{"formula": "WVS2Te2", "sg": "P-6m2", "xc": "PBE+D3(BJ)", "lattice parameter a [angstrom]": 3.267, "lattice constant c [angstrom]": 13.07}
{"formula": "AuCuSn2", "sg": "P3m1", "case": "Li substituting for Au (site 2 of 3), 11.1% Li", "xc": "DFT (PBE)", "lattice parameter a [angstrom]": 4.293, "lattice constant c [angstrom]": 16.07, "mean dopant–neighbour distance over the 8 closest atoms [angstrom]": 2.828, "change in average atomic volume [%]": -0.631}
{"formula": "w-BN", "sg": "P63mc", "case": "(10-10) surface, 6.6 Å film", "xc": "WC", "specific surface energy [J m⁻²]": 0.22}
{"formula": "CaSi2", "sg": "P4332", "case": "neutral Ca-on-Si antisite, 24-atom cell, Si-rich", "xc": "DFT-LDA", "remark": "doubtful: it includes the strain energy of another functional's geometry", "E_f [eV]": 1.98}
{"formula": "rutile GeO2", "sg": "No. 136", "case": "neutral Li_i, 24-atom simulation cell", "xc": "DFT-LDA", "calculated width of the largest electronic gap close to E_F [eV]": 0.967, "calculated HOMO-LUMO energy gap ΔE_HL [eV]": 0.000, "observed": "undoped GeO2 (rutile, P42/mnm): optical gap = 5.35 eV (direct-allowed transition)"}
{"formula": "monoclinic InGa2P3", "sg": "No. 8", "xc": "rSCAN", "calculated electronic band gap [eV]": 1.55}
{"formula": "hexagonal-diamond Ge", "sg": "P63/mmc", "case": "(11-20) surface, 4.0 Å film, hydrogen-capped", "xc": "SCAN", "E_vac − E_CBM [eV]": 2.55}
{"formula": "rhombohedral ordered InSe0.25S0.75", "sg": "No. 160", "xc": "MACE-MPA-0+D3(BJ) (machine-learned potential)", "V/N [Å³ per atom]": 27.9}
{"formula": "ScInGa2O6", "sg": "P-3m1", "xc": "DFT (PBEsol)", "lattice parameter a [angstrom]": 3.308, "lattice constant c [angstrom]": 11.87, "mass per unit volume [g cm⁻³]": 5.835, "mean nearest-neighbour distance [angstrom]": 1.979, "shortest interatomic contact [angstrom]": 1.910}
{"formula": "(110)-oriented cubic SrB6 surface", "sg": "No. 221", "case": "d_slab = 5.9 Å", "xc": "DFT (PBE)", "electron work function [eV]": 4.80, "observed": "SrB6 (Pm-3m): work function = 2.67 eV (thermionic emission)"}
{"formula": "(110)-oriented anatase-type ZrO2 surface", "case": "d_slab = 4.2 Å", "xc": "DFT (PBEsol)", "specific surface energy [J m⁻²]": 1.81, "observed": "ZrO2 (monoclinic, P21/c): mean surface energy = 3.4 J/m² (surface enthalpy, anhydrous surface, averaged over facets, calorimetry on nanoparticles)"}
{"formula": "trigonal CdZn5Se3Te3", "sg": "No. 156", "case": "Br_Se (site 1 of 3), 1 out of 9", "xc": "vdW-DF", "calculated HOMO-LUMO energy gap ΔE_HL [eV]": 0.000}
{"formula": "ordered In0.5Ga0.5Se0.5Te0.5", "case": "Cd_In in a sheet, with 25% cadmium", "xc": "revTPSS", "remark": "doubtful", "electron work function [eV]": 5.26}
{"formula": "(001)-oriented beta-tin Si surface", "sg": "No. 141", "case": "d_slab = 4.6 Å", "xc": "DFT (PBEsol)", "electron work function [eV]": 3.84, "observed": "Si (Fd-3m): work function = 4.85 eV (single crystal, (001) face, 2x1 reconstructed clean surface)"}
{"formula": "tetragonal ordered Sc0.75Al0.25N", "sg": "No. 139", "case": "C_N (next to 1 Al and 5 Sc), 1 out of 16", "xc": "WC", "calculated HOMO-LUMO energy gap ΔE_HL [eV]": 0.000}
{"formula": "tetragonal ordered Hg0.5Zn0.25Cd0.25Te", "sg": "No. 121", "xc": "DFT (PBE)", "V/N [Å³ per atom]": 34.5}
{"formula": "rhombohedral Ti2CN", "sg": "No. 166", "xc": "DFT (r2SCAN)", "electronic DOS in a window of about ±0.4 eV centered on the Fermi energy [states/eV per atom]": 0.295}
{"formula": "(11-20)-oriented trigonal In2BAs3 surface", "sg": "No. 156", "case": "d_slab = 6.1 Å", "xc": "PBE+D3(BJ)", "E_vac − E_CBM [eV]": 4.25}
{"formula": "Au", "xc": "PET-OMat-S (machine-learned potential)", "V/N [Å³ per atom]": 17.9, "observed": "volume = 16.96 Å³/atom (diffraction)"}
{"formula": "tetragonal ordered Ba0.5Sr0.5TiO3", "sg": "No. 123", "xc": "DFT (PBEsol)", "enthalpy of formation [eV atom⁻¹]": -3.24}
{"formula": "(0001)-oriented C40 TaSi2 surface", "case": "d_slab = 4.4 Å", "xc": "DFT (r2SCAN)", "electronic DOS in a window of about ±0.2 eV centered on the Fermi energy [states/eV per atom]": 0.542}
{"formula": "WMoS4", "sg": "Pmma", "case": "sheet, 2 layers", "xc": "DFT-LDA", "E_vac − E_CBM [eV]": 4.45}
{"formula": "MnP2SnS6", "case": "2D sheet", "xc": "DFT (r2SCAN)", "total magnetic moment per atom [μB per atom]": 0.50}
{"formula": "monoclinic ordered Sn0.5Ge0.5S", "sg": "No. 8", "xc": "vdW-DF2", "calculated minimum vertical band gap [eV]": 0.397}
{"formula": "ordered Sb2Se0.5Te2.5", "case": "Si_Sb (next to 2 Se and 4 Te) in a sheet, 1 out of 8", "xc": "DFT (PBE)", "lattice parameter a [angstrom]": 4.227, "length of lattice vector b [angstrom]": 7.312, "thickness between the outermost atoms [angstrom]": 7.435, "mean dopant–neighbour distance over the 6 closest atoms [angstrom]": 2.868, "areal strain based on area per atom [%]": -1.948}
{"formula": "tetragonal KNa2AuO", "sg": "No. 123", "xc": "DFT (PBEsol)", "bulk modulus K [GPa]": 29}
{"formula": "Cs2HfCl6", "sg": "Fm-3m", "xc": "DFT (PBE)", "remark": "doubtful: it includes the strain energy of another functional's geometry", "enthalpy of formation [eV atom⁻¹]": -2.05}
{"formula": "(111)-oriented L12 TaCo3 surface", "sg": "No. 221", "case": "d_slab = 4.1 Å", "xc": "WC", "electron work function [eV]": 4.59}
{"formula": "rock salt SrS", "case": "F_S, 1 out of 16", "xc": "DFT (PBE)", "calculated width of the largest electronic gap close to E_F [eV]": 2.582, "calculated HOMO-LUMO energy gap ΔE_HL [eV]": 0.000, "observed": "undoped SrS (Fm-3m): band gap = 4.1 eV (298 K)"}
{"formula": "(100)-oriented orthorhombic ScIn2N3 surface", "sg": "No. 36", "case": "d_slab = 16.0 Å", "xc": "DFT (PBE)", "VBM depth below vacuum [eV]": 5.39}
{"formula": "monoclinic ordered InAs0.8Sb0.2", "sg": "No. 8", "case": "neutral Sb_i, vs. pure elements, 30 atoms/cell", "xc": "WC", "remark": "doubtful: it includes the strain energy of another functional's geometry", "E_f [eV]": 2.54}
{"formula": "trigonal Ti2VFe3", "sg": "No. 164", "xc": "WC", "maximum local spin moment [Bohr magnetons]": 0.308}